Computed values

Calculations on the (100) surface of NiAgCu2 [I4/mmm] (9.3 Å film) with DFT (LDA) yield a calculated band gap of 0.00 eV. Calculations on the (100) surface of YScSb [P4/nmm] (4.3 Å film) with MS-PBEl yield a calculated band gap of 0.00 eV. With HSEsol, we obtain for Y<sub>3</sub>PtIn<sub>5</sub> [#189] a calculated band gap of 0.00 eV. With PBE0, we obtain for Zr<sub>2</sub>PdS<sub>6</sub> [#2] a calculated band gap of 1.92 eV. With DFT (r2SCAN), we obtain for the (11-20) surface of TiPd2In [P63/mmc] (8.7 Å film) a calculated band gap of 0.00 eV. Calculations on a (001)-oriented BaIrGe surface [#198] (6.7 Å slab) with r²SCAN+D3(BJ)-ATM yield a calculated band gap of 0.00 eV. Calculations on a 2D slab of ScTeSe<sub>4</sub> [#12] (1-layer slab) with HSE06+D3(BJ) yield a calculated band gap of 0.00 eV. With GAM, we obtain for the (010) surface of RbCaBrI2 [P21/m] (4.6 Å film) a calculated band gap of 3.75 eV. Calculations on Ba<sub>3</sub>Sc<sub>2</sub>Bi<sub>4</sub> [#12] with hybrid DFT (HSE06) yield a calculated band gap of 0.61 eV. With HSE12s, we obtain for Zr5Ru4Ni [P4/mmm] a calculated band gap of 0.00 eV. With DFT-PBEsol, we obtain for a (100)-cut slab of HfGe<sub>2</sub>BiO<sub>8</sub> (roughly 10 Å in thickness, outermost O sites occupied by Se) a calculated band gap of 0.00 eV. Calculations on ScAlV<sub>2</sub>O<sub>8</sub> [#119] with hybrid DFT (HSE06) yield a calculated band gap of 4.16 eV. With HSE12, we obtain for LuH<sub>2</sub>O<sub>2</sub>Cl [#11] a calculated band gap of 6.89 eV. Calculations on LaVOSe<sub>2</sub> [#12] with PBEsol+DMFT yield a calculated band gap of 0.00 eV. Calculations on Sr<sub>2</sub>Pd<sub>2</sub>Al [#43] with DFT (r2SCAN) yield a calculated band gap of 0.00 eV. Calculations on TaAlN<sub>2</sub> [#156] with DFT-PBEsol yield a calculated band gap of 0.00 eV. Calculations on the (010) surface of CdHgSe2 [Cm] (6.5 Å film) with DFT (r2SCAN) yield a calculated band gap of 1.36 eV. Calculations on the (110) surface of CsCl-type LaTl [Pm-3m] (5.5 Å film) with DFT-PBEsol yield a calculated band gap of 0.00 eV. With v2-sregTM, we obtain for a (111)-oriented Mn<sub>3</sub>Ir surface [#221] (4.1 Å slab) a calculated band gap of 0.00 eV. Experimentally, bulk Mn3Ir (L12 (AuCu3 type), Pm-3m) has a band gap of 0 eV (metallic, no gap). With DFT (LDA), we obtain for the (101) surface of ZnAl2Se4 [I-42m] (4.9 Å film) a calculated band gap of 1.15 eV. In the lab, bulk ZnAl2Se4 (I-4) shows a band gap of 3.52 eV (13 K, optical energy gap). With hybrid DFT (HSE06), we obtain for BaScCuSe<sub>3</sub> [#11] a calculated band gap of 1.34 eV. With HISS, we obtain for a (100)-cut slab of YIr<sub>2</sub>P<sub>2</sub> (~8 Å thick, indexed on the ordered crystal's axes, outermost Ir replaced by Rh) a calculated band gap of 0.00 eV. With hybrid DFT (HSE06), we obtain for CsHg<sub>2</sub>TlSe<sub>4</sub> [#23] a calculated band gap of 2.11 eV. With GLLB-SC, we obtain for rocksalt AgBr [#225] a calculated band gap of 1.84 eV. Experiment gives it a band gap of 2.6 eV (optical excitation energy).